Simulation summary

Cr16Y3ErP4 (space group P6/mmm, no. 191) | PBE | formation energy -0.13 eV per atom
2H-SnS2, -3.6% uniaxial strain along [1-100] | PBE+D3 | calculated smallest direct gap 1.832 eV; vs measured: unstrained SnS2 (P-3m1): smallest direct gap = 2.88 eV (optical measurement)
Ga3InO6 (space group Cm) | PBE | volume 11.8 Å³ per atom
Ni3SO6 (space group R3, no. 146), -0.75% biaxial strain in the (0001) plane | HSE06 (remark: not the ground state) | magnetic moment 0.60 μB per atom
InSb (space group P4/mmm) | PBEsol (remark: without LO-TO splitting) | highest zone-center phonon 93 cm⁻¹; vs measured: InSb (F-43m): highest zone-centre phonon = 184.8 cm⁻¹
Al3PAsSb (space group P3m1, no. 156), on the lattice of Ga3PAsSb | HSE06 | calculated smallest direct gap 1.479 eV
Zr2HgCdS6 (space group R32, no. 155), +1.6% biaxial strain in the (0001) plane, other dimensions held | PET-OMAD-S (machine-learned potential) | energy relative to the unstrained cell 7.607 meV/atom | mean in-plane stress, positive in tension 3.368 GPa
YI3, freestanding sheet | HSE06 | calculated smallest direct gap 4.204 eV
Sn2CuAg5 (space group Pm, no. 6), +1.6% biaxial strain in the (001) plane | PBE | density of states within about 0.2 eV of the Fermi level 0.286 states/eV per atom
cubic perovskite MgCsF3 | PBEsol | calculated band gap 6.88 eV
ReAuO4 (space group I41/a, no. 88) | PBE | lowest optical phonon at the zone centre (negative if imaginary) -46.39 cm⁻¹
ZnCdO2 (space group Cm, no. 8), -1% biaxial strain in the (001) plane | PBEsol | energy relative to the unstrained cell 0.708 meV/atom | mean in-plane stress, positive in tension -0.760 GPa
WVSSe3 (space group P3m1, no. 156), +2% biaxial strain in the (0001) plane | PBE+D3(BJ) | lattice constant a 3.311 Å | lattice constant c 12.32 Å | density 7.149 g/cm³ | mean distance to the nearest neighbour 2.479 Å | shortest distance from S to its first shell of neighbours 2.431 Å | longest distance from S to its first shell of neighbours 2.431 Å
Al6N5P (space group Cm, no. 8) | PBEsol | density 3.094 g/cm³ | mean distance to the nearest neighbour 1.925 Å | lattice constant a 16.94 Å | lattice constant b 3.222 Å | lattice constant c 5.172 Å | β of the conventional cell 90.45 °
ZrCl4 (space group P2/c) | optB88-vdW | volume 27.0 Å³ per atom; vs measured: volume = 27.82 Å³/atom (diffraction)
B2 RuTi | PBE | volume 14.6 Å³ per atom; vs measured: volume = 14.42 Å³/atom (diffraction)
PdBi2 (space group I4/mmm, no. 139) | r2SCAN+rVV10 | elastic constant C13 45.60 GPa | elastic constant C33 66.89 GPa | elastic constant C44 13.43 GPa | Poisson's ratio (Hill average) 0.375 | longitudinal speed of sound in a polycrystal 2.649 km/s | transverse speed of sound in a polycrystal 1.184 km/s
TaZrSi4 (space group P2, no. 3) | MACE-MPA-0 (machine-learned potential) (remark: without LO-TO splitting) | highest zone-center phonon 366 cm⁻¹
Zr3Hf (space group P-6m2, no. 187) | r2SCAN | formation energy 0.00 eV per atom
Au3P (space group P-3m1, no. 164) | SCAN | density of states within about 0.2 eV of the Fermi level 0.284 states/eV per atom
AlGa3P3Sb (space group P3m1, no. 156), on the lattice of Ga3AlAs3Sb | PBEsol | bulk modulus 46 GPa
Al2In2As3P (space group Pmm2, no. 25) | r2SCAN | energy relative to the Fmm2 order 0.178 meV/atom
BaF2 (space group P-62m) | PBEsol | bulk modulus 69 GPa; vs measured: BaF2 (cubic, Fm-3m): bulk modulus = 57 GPa (polycrystal, 293 K)
PbBa2O4 (space group Pbam, no. 55) | PBE0@PBE | calculated band gap 3.27 eV; vs measured: PbBa2O4 (I4/mmm): optical gap = 1.45 eV (from a Tauc plot, at an unstated temperature, by diffuse reflectance, on a powder)